Computed values

1. ordered Hf₀.₈Zr₀.₂N in I4/mmm, no. 139: PET-MAD-S 1.6 (machine-learned potential) enthalpy of formation -1.9 eV per atom
2. α-sodium tetrahydroaluminate: PBEsol+D3(BJ) (remark: without LO-TO splitting) highest phonon wavenumber at q = 0 (without LO–TO splitting) 1773 cm^-1 [measured: highest zone-centre phonon = 1762 cm⁻¹ (Raman)]
3. ordered SnS₁.₂₅Se₀.₇₅ in Pm, no. 6, 46% unlike-species pairs, Pm ordering: revTPSS (remark: doubtful: it includes the strain energy of another functional's geometry) energy relative to the Pm ordering with 50% unlike pairs 0.140 meV atom⁻¹
4. MoPtMn2 in F-43m: PBEsol cell volume per atom 14 Å³/atom
5. MoSeTe in P3m1, no. 156: LDA cell volume per atom 22 Å³/atom
6. B20 cobalt monosilicide in P2₁3, no. 198, (001) plane strained biaxially by +0.5%: GFN1-xTB (tight binding) cell volume per atom 12 Å³/atom
7. GeSn₂ZnO₄ in P4mm, no. 99: rev-vdW-DF2 ρ 5.418 g/cc, average nearest-neighbour interatomic distance 2.112 angstrom, a-axis length 3.816 angstrom, lattice parameter c 9.248 angstrom, average of the 4 shortest interatomic distances from the Ge site 2.155 angstrom
8. ordered In₀.₅Ga₀.₅P in Cm, no. 8: GW (G₀W₀@PBEsol) calculated direct gap Eg,dir 1.723 eV [measured: In0.5Ga0.5P (alloy, F-43m): band gap = 1.9 eV (295 K)]
9. TaCo₂ in Fd3̄m, no. 227, (111) plane strained biaxially by +1%: PET-OMat-S (machine-learned potential) strain energy Es 3.321 meV atom⁻¹, mean in-plane normal stress in the tension-positive convention 4.095 GPa
10. ZrSnAs2I2 in P2/m, +1% biaxial strain in the (100) plane: PBE+D3(BJ) longest Zr bond length in the first coordination shell 2.905 angstrom, out-of-plane strain normal to (100) -1.306 %
11. ThO₂ (thorium(IV) oxide) in Fm3̄m, no. 225, (001) plane strained biaxially by -2%: PBEsol cell volume per atom 14 Å³/atom [measured: unstrained ThO2 (Fm-3m): volume = 14.57 Å³/atom (diffraction)]
12. Sn₂GeMgO₄, 2D form, -0.8% uniaxial strain along the shortest lattice vector: PBEsol calculated direct gap Eg,dir 2.557 eV
13. Ru in Fm-3m: GFN1-xTB (tight binding) bulk modulus 216 GPa [measured: Ru (P63/mmc): bulk modulus = 320.8 GPa (300 K)]
14. ZrSi₄C₅ in R3m, no. 160: PET-OMat-S (machine-learned potential) elastic constant C11 374.8 GPa, elastic constant C12 79.63 GPa, elastic constant C13 71.81 GPa, elastic constant C33 421.8 GPa, elastic constant C44 -116.6 GPa
15. ordered W₀.₅Mo₀.₅ in Cmmm, no. 65, in the unit cell of NbMo: r²SCAN D(E) averaged from about 0.2 eV below to about 0.2 eV above EF 0.487 states/eV per atom, average vF 7.737 10⁵ m/s
16. Ta₂O₅ (ditantalum pentoxide) in I4/mmm, no. 139: PBEsol0 calculated direct gap Eg,dir 3.779 eV [measured: Ta2O5 (Amm2): band gap = 4.0 eV (powder, diffuse reflectance)]
17. In₅GaP₆ in Pm, no. 6, under uniaxial strain of -4.5% in the [010] direction: PET-OMat-S+D3(BJ) (machine-learned potential) cell volume per atom 24 Å³/atom
18. AlGaP2 in P-4m2: SevenNet-l3i5 (machine-learned potential) cell volume per atom 21 Å³/atom
19. CuGaCr₄S₈ in F4̄3m, no. 216, under uniaxial strain of +1% in the [111] direction: MACE-MPA-0 (machine-learned potential) cell volume per atom 18 Å³/atom
20. Cs₂TiF₆ (cesium hexafluorotitanate(IV)) in P3̄m1, no. 164: GW (G₀W₀@PBE) calculated E_gap 8.8 eV
21. Sn₃STe₂ in P3̄m1, no. 164, under uniaxial strain of -1% in the [0001] direction: SevenNet-0 (machine-learned potential) (remark: without LO-TO splitting) highest phonon wavenumber at q = 0 (without LO–TO splitting) 186 cm^-1
22. PbTiO₃ (lead(II) titanate) in Amm2, no. 38: PBE0 calculated E_gap 3.8 eV
23. LuSbN₂F₂ in P4̄m2, no. 115: PBE (remark: doubtful) directionally averaged hole effective mass (harmonic mean) 2.521 m_0
24. TiSiS₂ in Pmm2, no. 25: LDA lowest zone-centre optic mode frequency (negative when imaginary) 121.1 cm^-1
25. ordered Mg₀.₅Zn₀.₅Bi₂O₆ in Pm, no. 6: PBEsol cell volume per atom 13 Å³/atom
26. IrPdNi2Si4 in Pm: PBE average of the 10 shortest interatomic distances from the Ir site 2.581 angstrom
27. Ge₅HfN₈ in Pm, no. 6: PBE (remark: doubtful) directionally averaged hole effective mass (harmonic mean) 1.601 m_0
28. Cs₂S (dicesium sulfide) in P6₃/mmc, no. 194: PBEsol calculated direct gap Eg,dir 2.370 eV
29. ordered MoS₀.₂₅Se₀.₂₅Te₁.₅ in P3m1, no. 156, (0001) plane strained biaxially by +0.8%: LDA cell volume per atom 22 Å³/atom
30. LiAg₂Al in Fm3̄m, no. 225: PBEsol (remark: without LO-TO splitting) highest phonon wavenumber at q = 0 (without LO–TO splitting) 369 cm^-1
31. Sn₃Se₅S, 2D form, isotropic in-plane strain of +2%: HSE06 (remark: doubtful: the step to a band edge, which was taken from another method's bands, may not hold here) conduction band minimum below the vacuum level 5.2 eV
32. Y₃ScCu₄ in Im3̄m, no. 229, (001) plane strained biaxially by +3%: LDA cell volume per atom 19 Å³/atom